Simulation summary

Within PBEsol, harmonic, Pd5Ag2Sb in I4/mmm is found to have a lowest optical phonon at Γ (negative if imaginary) by PBEsol of 97 cm⁻¹, a highest phonon at Γ without the LO shift by PBEsol of 210 cm⁻¹, a lowest phonon among the waves that double the cell (negative if imaginary) by PBEsol of 11 cm⁻¹, a most imaginary phonon (negative, or 0 if there is none) by PBEsol of 0 cm⁻¹, a top of the phonon spectrum by PBEsol of 211 cm⁻¹ and a mean phonon frequency by PBEsol of 130 cm⁻¹.
Sc3SeS2 in Immm was studied in PBEsol, harmonic, where its lowest optical phonon at Γ (negative if imaginary) by PBEsol equals 81 cm⁻¹, its highest phonon at Γ without the LO shift by PBEsol equals 336 cm⁻¹, its lowest phonon among the waves that double the cell (negative if imaginary) by PBEsol equals 52 cm⁻¹, its most imaginary phonon (negative, or 0 if there is none) by PBEsol equals 0 cm⁻¹, its top of the phonon spectrum by PBEsol equals 336 cm⁻¹ and its mean phonon frequency by PBEsol equals 203 cm⁻¹.
Within PBEsol, harmonic, TaSn2 intermetallic in #70 is found to have a lowest optical phonon at Γ (negative if imaginary) by PBEsol of 59 cm⁻¹, a highest phonon at Γ without the LO shift by PBEsol of 212 cm⁻¹, a lowest phonon among the waves that double the cell (negative if imaginary) by PBEsol of 35 cm⁻¹, a most imaginary phonon (negative, or 0 if there is none) by PBEsol of 0 cm⁻¹, a top of the phonon spectrum by PBEsol of 212 cm⁻¹ and a mean phonon frequency by PBEsol of 121 cm⁻¹.
monoclinic tantalum ditelluride in #12 was studied in PBEsol, harmonic, where its lowest optical phonon at Γ (negative if imaginary) by PBEsol equals 53 cm⁻¹, its highest phonon at Γ without the LO shift by PBEsol equals 229 cm⁻¹, its lowest phonon among the waves that double the cell (negative if imaginary) by PBEsol equals 21 cm⁻¹, its most imaginary phonon (negative, or 0 if there is none) by PBEsol equals -13 cm⁻¹ and its top of the phonon spectrum by PBEsol equals 232 cm⁻¹.
Within PBEsol, harmonic, Hf6CoSb2 (hafnium cobalt antimonide) in #189 (element: Co) is found to have a lowest optical phonon at Γ (negative if imaginary) by PBEsol of 84 cm⁻¹, a highest phonon at Γ without the LO shift by PBEsol of 210 cm⁻¹, a lowest phonon among the waves that double the cell (negative if imaginary) by PBEsol of 55 cm⁻¹, a most imaginary phonon (negative, or 0 if there is none) by PBEsol of 0 cm⁻¹, a top of the phonon spectrum by PBEsol of 223 cm⁻¹ and a mean phonon frequency by PBEsol of 129 cm⁻¹.
Within PBEsol, harmonic, TiSnO4 (titanium tin oxide) in #65 is found to have a lowest optical phonon at Γ (negative if imaginary) by PBEsol of -107 cm⁻¹, a highest phonon at Γ without the LO shift by PBEsol of 761 cm⁻¹, a lowest phonon among the waves that double the cell (negative if imaginary) by PBEsol of -95 cm⁻¹, a most imaginary phonon (negative, or 0 if there is none) by PBEsol of -107 cm⁻¹ and a top of the phonon spectrum by PBEsol of 786 cm⁻¹.
Within PBEsol, harmonic, SrAlGe (strontium aluminum germanide) in #187 is found to have a lowest optical phonon at Γ (negative if imaginary) by PBEsol of 57 cm⁻¹, a highest phonon at Γ without the LO shift by PBEsol of 356 cm⁻¹, a lowest phonon among the waves that double the cell (negative if imaginary) by PBEsol of -19 cm⁻¹, a most imaginary phonon (negative, or 0 if there is none) by PBEsol of -27 cm⁻¹ and a top of the phonon spectrum by PBEsol of 356 cm⁻¹.
Within PBEsol, harmonic, SbSiTe3 in #148 (element: Sb) is found to have a lowest optical phonon at Γ (negative if imaginary) by PBEsol of 35 cm⁻¹, a highest phonon at Γ without the LO shift by PBEsol of 489 cm⁻¹, a lowest phonon among the waves that double the cell (negative if imaginary) by PBEsol of 19 cm⁻¹, a most imaginary phonon (negative, or 0 if there is none) by PBEsol of 0 cm⁻¹, a top of the phonon spectrum by PBEsol of 490 cm⁻¹ and a mean phonon frequency by PBEsol of 135 cm⁻¹.
Within PBEsol, harmonic, NiAs-type scandium monotelluride (element: Te) is found to have a lowest optical phonon at Γ (negative if imaginary) by PBEsol of 120 cm⁻¹, a highest phonon at Γ without the LO shift by PBEsol of 230 cm⁻¹, a lowest phonon among the waves that double the cell (negative if imaginary) by PBEsol of 38 cm⁻¹, a most imaginary phonon (negative, or 0 if there is none) by PBEsol of 0 cm⁻¹, a top of the phonon spectrum by PBEsol of 231 cm⁻¹ and a mean phonon frequency by PBEsol of 147 cm⁻¹.
Within PBEsol, harmonic, ScBr (scandium monobromide) in #166 is found to have a lowest optical phonon at Γ (negative if imaginary) by PBEsol of 55 cm⁻¹, a highest phonon at Γ without the LO shift by PBEsol of 307 cm⁻¹, a lowest phonon among the waves that double the cell (negative if imaginary) by PBEsol of 10 cm⁻¹, a most imaginary phonon (negative, or 0 if there is none) by PBEsol of 0 cm⁻¹, a top of the phonon spectrum by PBEsol of 307 cm⁻¹ and a mean phonon frequency by PBEsol of 147 cm⁻¹.
Experiment gives MnMoO4 (C2/m) a highest zone-centre phonon of 944 cm⁻¹ (powder, Raman spectroscopy). alpha-manganese molybdate was studied in PBEsol, harmonic, where its lowest optical phonon at Γ (negative if imaginary) by PBEsol equals 19 cm⁻¹, its highest phonon at Γ without the LO shift by PBEsol equals 890 cm⁻¹, its lowest phonon among the waves that double the cell (negative if imaginary) by PBEsol equals -38 cm⁻¹, its most imaginary phonon (negative, or 0 if there is none) by PBEsol equals -38 cm⁻¹ and its top of the phonon spectrum by PBEsol equals 929 cm⁻¹.